Calculated properties

CoNiP2 [P4/mmm, No. 123] / DFT-LDA / volume: 10.8 Å³ per atom
Pd2Ni2GeSi3 [Pm, No. 6], +0.75% biaxial strain in the (001) plane / GGA-PBEsol / lattice constant a: 5.449 Å / lattice constant b: 3.432 Å / lattice constant c: 5.837 Å / density: 7.410 g/cm³ / mean distance to the nearest neighbour: 2.349 Å / shortest distance from Ge to its first shell of neighbours: 2.333 Å
CuAlTe2 (copper aluminum telluride) [I-42d, No. 122] / GGA-PBE / formation energy: -0.35 eV per atom
CaF2-type platinum dialuminide, +1% biaxial strain in the (001) plane / MEAM (force field) / energy relative to the unstrained cell: -1.909 meV/atom / mean in-plane stress, positive in tension: -1.175 GPa
LaBiAl2O6 [R32, No. 155] / GGA-PBEsol / volume: 10.8 Å³ per atom
wurtzite mercuric sulfide, on the lattice of CdS / PET-OMAD-S (machine-learned potential) / elastic constant C44: 9.90 GPa / Poisson's ratio (Hill average): 0.415 / longitudinal speed of sound in a polycrystal: 3.215 km/s / transverse speed of sound in a polycrystal: 1.226 km/s / elastic Debye temperature: 142.1 K [experimental value: unstrained HgS (cinnabar, P3121): longitudinal speed of sound 2.4 km/s, transverse speed of sound 1.27 km/s; unstrained HgS (phase not stated): Debye temperature 152 K (calorimetric, extrapolated to 0 K)]
CsCu3S2 [P-3m1] / r2SCAN meta-GGA / hole mass (harmonic mean over directions): 0.691 m_e
ScNi6AsP3 [P-6m2, No. 187] / GGA-PBEsol / theoretical band gap: 0.00 eV
ScGaN2 [P3m1, No. 156], +1.8% shear strain between [11-20] and [0001] / GGA-PBEsol (remark: doubtful) / hole mass (harmonic mean over directions): 0.734 m_e
SnO (stannous oxide) [Pmn2_1, No. 31], -3% biaxial strain in the (010) plane, other dimensions held / r2SCAN+rVV10 (remark: without LO-TO splitting) / highest zone-center phonon frequency: 521 cm⁻¹
anatase TiO2 [I41/amd], +1.5% biaxial strain in the (100) plane / GFN1-xTB (tight binding) (remark: doubtful) / mean electron effective mass: 1.08 electron masses [experimental value: unstrained TiO2 (anatase, I41/amd): electron mass 1 m_e (smallest effective mass, slightly oxygen-deficient)]
InScO3 [P3m1] / GGA-PBEsol / theoretical smallest direct gap: 2.158 eV
Cd2SeTe [P3m1, No. 156] / MACE-MPA-0 (machine-learned potential) / lowest optical phonon at the zone centre (negative if imaginary): 31.21 cm⁻¹
Li2TaNbO6 [R3] / GW (G0W0@PBE) / theoretical smallest direct gap: 5.079 eV
B2 ruthenium monosilicide / PET-MAD-S 1.6 (machine-learned potential) / volume: 12.4 Å³ per atom
Ru4Ge3Si [R3] / SevenNet-0+D3(BJ) (machine-learned potential) (remark: without LO-TO splitting) / highest zone-center phonon frequency: 342 cm⁻¹
Ga4SbN3 [P-43m, No. 215] / GGA-PBE / density: 5.901 g/cm³ / mean distance to the nearest neighbour: 2.131 Å / lattice constant a: 4.994 Å / mean distance from the Sb site to its 4 nearest neighbours: 2.443 Å
VAlO3 [R-3, No. 148], -1.5% biaxial strain in the (0001) plane / GGA-PBE (remark: doubtful: the average over energy may be far from the value at the Fermi level itself, and can even change the other way) / density of states within about 0.2 eV of the Fermi level: 0.462 states/eV per atom
perovskite lanthanum scandium oxide, +3% uniaxial strain along [100] / HSE06 hybrid DFT / theoretical smallest direct gap: 5.801 eV [experimental value: unstrained LaScO3 (Pnma): band gap 6.0 eV (onset of optical conductivity)]
CoAgCuPd [P3m1, No. 156], +2.4% biaxial strain in the (0001) plane, other dimensions held / EAM (force field) / energy relative to the unstrained cell: 13.98 meV/atom / mean in-plane stress, positive in tension: 5.602 GPa
Mn3Co3Pt2 [P4mm, No. 99], +2% biaxial strain in the (001) plane, other dimensions held / r2SCAN meta-GGA (remark: not the ground state; doubtful) / energy relative to the unstrained cell: 11.07 meV/atom
Si2GeSn [Pmm2, No. 25], +1% biaxial strain in the (001) plane / PBE0 (remark: doubtful: the step to a band edge, which was taken from another method's bands, may not hold here) / theoretical smallest direct gap: 1.540 eV
rhombohedral caesium germanium bromide / revPBE / theoretical band gap: 0.52 eV
WMo3N4 [P6_3mc, No. 186], -2% biaxial strain in the (0001) plane / r2SCAN meta-GGA / lattice constant a: 5.613 Å / lattice constant c: 5.737 Å / density: 11.20 g/cm³ / mean distance to the nearest neighbour: 2.131 Å / shortest distance from Mo to its first shell of neighbours: 2.158 Å / longest distance from Mo to its first shell of neighbours: 2.190 Å
Sr3Ti2SnO9 [P4/mmm, No. 123] / GGA-PBE / volume: 12.8 Å³ per atom
Li2Ca [Fd-3m, No. 227] / vdW-DF-cx / density of states within about 0.2 eV of the Fermi level: 0.852 states/eV per atom
Cs2BrI [P4/mmm] / GGA-PBE / elastic constant C33: 23.95 GPa / elastic constant C44: 3.71 GPa
GaN (gallium(III) nitride) [P6_3/mmc, No. 194], at 10 GPa / PET-OMAD-S (machine-learned potential) / volume: 10.5 Å³ per atom [experimental value: GaN (P63mc) at ambient pressure: volume 11.52 Å³/atom (diffraction)]
Sr2ZrTiO6 [Amm2] / HSE06 hybrid DFT / theoretical smallest direct gap: 4.870 eV
Li3VNi3O8 [R-3m, No. 166] / PET-OMat-S (machine-learned potential) (remark: without LO-TO splitting) / highest zone-center phonon frequency: 652 cm⁻¹
Fe2CoNi [Pmm2, No. 25] / GGA-PBEsol (remark: doubtful) / spin polarisation near the Fermi level: -22.79 %
ScInAlN3 [C2/m, No. 12] / PET-OMat-S (machine-learned potential) / formation energy: -0.84 eV per atom